Simulation summary

Crystal  Space group  Case  Method  Remark  Result  experiment
MoRu2  P3m1  Mn substituting for Mo (site 2 of 4), 25% Mn  DFT-r2SCAN  -  density of states within about 0.4 eV of the Fermi level 0.881 states/eV per atom  -
Ir4Ga3Al  P4/mmm  neutral Ir-on-Al antisite, 32-atom cell  r²SCAN+SOC  -  density of states within about 0.4 eV of the Fermi level 0.383 states/eV per atom  -
Hf4NbC5  C2/m  neutral C vacancy (site 1 of 3), 30-atom cell  DFT-r2SCAN  -  density of states within about 0.4 eV of the Fermi level 0.213 states/eV per atom  -
AgSr2GeSi2  Fmmm  -  rSCAN  -  density of states within about 0.4 eV of the Fermi level 0.193 states/eV per atom  -
Ga8Ni3Ca3  P-1  Si_Ga (7-fold site), 1 out of 16  DFT-r2SCAN  -  density of states within about 0.4 eV of the Fermi level 0.340 states/eV per atom  -
Cr2La3N6  I4/mmm  -  DFT-PBEsol  -  density of states within about 0.4 eV of the Fermi level 0.628 states/eV per atom  -
Ir5Hf3B2  P4/mbm  Pd_Ir (12-fold site), 10% Pd doping  LAK  -  density of states within about 0.4 eV of the Fermi level 0.316 states/eV per atom  -
Cu5Ag4  P3m1  Au_Ag (site 3 of 4), 25% Au doping  DFT-r2SCAN  -  density of states within about 0.4 eV of the Fermi level 0.278 states/eV per atom  -
SnGaMg6  P4/mmm  Al_Sn, 1 out of 8  DFT-r2SCAN  -  density of states within about 0.4 eV of the Fermi level 0.343 states/eV per atom  -
ZnSc6Te2  P-62m  Hf_Sc (12-fold site), 1 out of 18  MS-B86bl  -  density of states within about 0.4 eV of the Fermi level 1.002 states/eV per atom  -
In5AuLa  P4/mmm  Al_In (12-fold site), 1 out of 20  DFT-HSE06  -  density of states within about 0.4 eV of the Fermi level 0.369 states/eV per atom  -
Cu3Pt6WMo2  Cmmm  -  DFT-r2SCAN  -  density of states within about 0.4 eV of the Fermi level 0.534 states/eV per atom  -
Zr2Pd9Al  P4/mmm  -  DFT-PBEsol  -  density of states within about 0.4 eV of the Fermi level 0.379 states/eV per atom  -
Mo7Ta  R-3m  -  DFT-r2SCAN  -  density of states within about 0.4 eV of the Fermi level 0.491 states/eV per atom  -
orthorhombic NiMnGe  -  v_Mn^×, 24-atom host supercell  HSE12s  -  density of states within about 0.4 eV of the Fermi level 0.359 states/eV per atom; spin polarisation near the Fermi level -13.62 %; net spin moment of the cell 28.26 μB; largest spin moment on one atom 4.319 μB  -
D03 Fe3Ge  -  -  r²SCAN+rVV10  -  density of states within about 0.4 eV of the Fermi level 0.774 states/eV per atom; spin polarisation near the Fermi level -49.19 %; largest spin moment on one atom 2.680 μB  Fe3Ge (Pm-3m): ordered moment 2.2 μB (for Fe, magnetization and Mossbauer spectroscopy)
MoHf4Ge3  C2/c  Si_Ge (next to 2 Ge and 8 Hf), 1 out of 12  optB88-vdW  -  density of states within about 0.4 eV of the Fermi level 0.542 states/eV per atom  -
Y4Rh3Pt  P4/mmm  -  DFT-HSE06  -  density of states within about 0.4 eV of the Fermi level 0.403 states/eV per atom  -
ZnNiRhSc  F-43m  Sc_Zn^×, 32-atom host supercell  DFT (LDA)  -  density of states within about 0.4 eV of the Fermi level 0.505 states/eV per atom  -
Al5N4As  Cm  -  SOGGA  -  density of states within about 0.4 eV of the Fermi level 0.086 states/eV per atom  -
SnAg7  Fm-3m  Ag_i^×, 32-atom host supercell  DFT-PBEsol  doubtful  density of states within about 0.4 eV of the Fermi level 0.298 states/eV per atom  -
Hf3RhCoCuAl3  P-6  neutral Rh-on-Al antisite, 27-atom cell  DFT-PBEsol  -  density of states within about 0.4 eV of the Fermi level 0.520 states/eV per atom  -
La2Rh3ZnP4  P-4m2  neutral P vacancy (site 2 of 3), 30-atom cell  HSEsol  -  density of states within about 0.4 eV of the Fermi level 0.305 states/eV per atom  -
Mo3TiN4  P3m1  C_N (site 1 of 8), 4.17% C doping  MS-B86bl  -  density of states within about 0.4 eV of the Fermi level 0.398 states/eV per atom  -
Sn2Mo  I4/mcm  Mo_Sn^×, 24-atom host supercell  HSE12  -  density of states within about 0.4 eV of the Fermi level 0.317 states/eV per atom  -
ordered Ta0.5Nb0.5CuAl  Amm2  -  HSEsol  -  density of states within about 0.4 eV of the Fermi level 0.466 states/eV per atom  -
CV2  P-3m1  Fe substituting for V, 1 in 18  r²SCAN+rVV10  -  density of states within about 0.4 eV of the Fermi level 0.555 states/eV per atom  -
Ru2MoTi3  P4/mmm  Fe_Ru, 1 out of 8  DFT-PBEsol  -  density of states within about 0.4 eV of the Fermi level 0.678 states/eV per atom  -
CuBaSi  P213  Si_Cu^×, 24-atom host supercell  DFT-r2SCAN  -  density of states within about 0.4 eV of the Fermi level 0.512 states/eV per atom  -
Pd2Sc2Ge  C2/c  Au_Pd, 1 out of 12  optB88-vdW  -  density of states within about 0.4 eV of the Fermi level 0.574 states/eV per atom  -
Mg2WRh3  P4/mmm  -  DFT-HSE06  -  density of states within about 0.4 eV of the Fermi level 0.457 states/eV per atom  -
Ni8HfY3  R3m  -  DFT-r2SCAN  -  density of states within about 0.4 eV of the Fermi level 0.650 states/eV per atom  -